UIr (P21/c), +3% uniaxial strain along [010]
functional: HSE06
density of states within about 0.4 eV of the Fermi energy: 0.596 states/eV per atom
degree of spin polarisation around EF: 21.99 %
largest local magnetic moment (spin contribution): 1.855 μB
observed: unstrained UIr (P21/c): ordered moment = 0.6 μB (for U)

CrPt2Cd (P4/mmm)
functional: HSE06
density of states within about 0.4 eV of the Fermi energy: 0.507 states/eV per atom
largest local magnetic moment (spin contribution): 3.392 μB

MnPt5Co6 (Cmmm)
functional: r2SCAN
density of states within about 0.4 eV of the Fermi energy: 0.918 states/eV per atom
degree of spin polarisation around EF: -62.67 %
largest local magnetic moment (spin contribution): 3.583 μB

In2Se (Pnnm), at 8 GPa
functional: r2SCAN
density of states within about 0.4 eV of the Fermi energy: 0.265 states/eV per atom

Zr6Co4AgAu (I4/mmm), -0.5% uniaxial strain parallel to [001]
functional: HSE06
density of states within about 0.4 eV of the Fermi energy: 0.818 states/eV per atom

WMo15 (Pm-3m)
functional: HSE06
density of states within about 0.4 eV of the Fermi energy: 0.478 states/eV per atom
modulus of rigidity (Hill average): 141.2 GPa
Young's modulus (Voigt–Reuss–Hill average): 365.3 GPa
elastic tensor component C11: 532.0 GPa
elastic tensor component C12: 177.0 GPa
elastic tensor component C44: 121.0 GPa

Ta2TiSi3C6 (P3m1)
functional: LAK
remark: doubtful: the average over energy may be far from the value at the Fermi level itself, and can even change the other way
density of states within about 0.4 eV of the Fermi energy: 0.280 states/eV per atom

TaMo3S7Te (P3m1), shear strain of +2.25% between the [11-20] and [1-100] directions
functional: r²SCAN+D3(BJ)
density of states within about 0.4 eV of the Fermi energy: 0.216 states/eV per atom
strain energy Es: 2.357 meV per atom
stress in shear: 1.756 GPa

Ca2NbO3 (C2/m)
functional: PBEsol
remark: doubtful: it relaxed to a cell whose proportions differ from the given one's by over 8%
density of states within about 0.4 eV of the Fermi energy: 0.407 states/eV per atom

Mg2Mo3O8 (C2/m)
functional: r²SCAN+D3(BJ)-ATM
density of states within about 0.4 eV of the Fermi energy: 0.265 states/eV per atom

Pd4In3Sn3 (P-1)
functional: r²SCAN+D3(BJ)
density of states within about 0.4 eV of the Fermi energy: 0.346 states/eV per atom

UAs2 (Pnma)
functional: HSE06
density of states within about 0.4 eV of the Fermi energy: 0.125 states/eV per atom
degree of spin polarisation around EF: 36.77 %
largest local magnetic moment (spin contribution): 1.896 μB
observed: UAs2 (P4/nmm): ordered moment = 1.61 μB (for U)

CeNiAlSi3 (Cmcm)
functional: PBEsol
density of states within about 0.4 eV of the Fermi energy: 0.861 states/eV per atom

Zr5VC6 (C2/m)
functional: LAK
density of states within about 0.4 eV of the Fermi energy: 0.252 states/eV per atom

Y3Co7Au2 (R-3m)
functional: r2SCAN
density of states within about 0.4 eV of the Fermi energy: 0.789 states/eV per atom
degree of spin polarisation around EF: -50.32 %
largest local magnetic moment (spin contribution): 1.721 μB

Ta2Sn3Te10 (P-3m1)
functional: LDA
density of states within about 0.4 eV of the Fermi energy: 0.602 states/eV per atom

NpSi2 (C2/c), +1.2% uniaxial strain parallel to [010]
functional: LDA
density of states within about 0.4 eV of the Fermi energy: 1.940 states/eV per atom
largest local magnetic moment (spin contribution): 3.271 μB

BaAgNiAl5 (C2)
functional: v2-sregTM
density of states within about 0.4 eV of the Fermi energy: 0.319 states/eV per atom

Sr4Ni3PdIn4 (Pm), -1% equibiaxial strain in (010)
functional: r2SCAN
density of states within about 0.4 eV of the Fermi energy: 0.619 states/eV per atom
average in-plane stress (σxx + σyy)/2 (tensile > 0): -0.765 GPa

B5AlP5As (P3m1)
functional: vdW-DF-cx
density of states within about 0.4 eV of the Fermi energy: 0.101 states/eV per atom

U4ReOsAl6 (P-3m1), +1.5% uniaxial strain parallel to [0001]
functional: PBEsol+SOC
density of states within about 0.4 eV of the Fermi energy: 1.739 states/eV per atom
largest local magnetic moment (spin contribution): 1.609 μB
largest orbital moment magnitude on any atom: 1.066 μB

Cr3Pd7 (C2/m), ferromagnetically ordered
functional: r2SCAN
density of states within about 0.4 eV of the Fermi energy: 1.026 states/eV per atom
degree of spin polarisation around EF: 60.97 %
largest local magnetic moment (spin contribution): 3.558 μB

ZrNbIr10 (C2/m)
functional: LDA
density of states within about 0.4 eV of the Fermi energy: 0.779 states/eV per atom

Zr8Co2N (C2/m), -2.4% uniaxial strain parallel to [010]
functional: vdW-DF
remark: doubtful: the average over energy may be far from the value at the Fermi level itself, and can even change the other way
density of states within about 0.4 eV of the Fermi energy: 0.944 states/eV per atom